anosovite-type Ta3N5, +3% uniaxial deformation along [100] by PBEsol -> volume per atom 12.8 Å³/atom [experiment: unstrained Ta3N5 (Cmcm): volume = 12.82 Å³/atom (diffraction)]
KYS2 (P63/mmc) by HSE06 -> volume per atom 25.9 Å³/atom [experiment: KYS2 (R-3m): volume = 25.54 Å³/atom (293 K, diffraction)]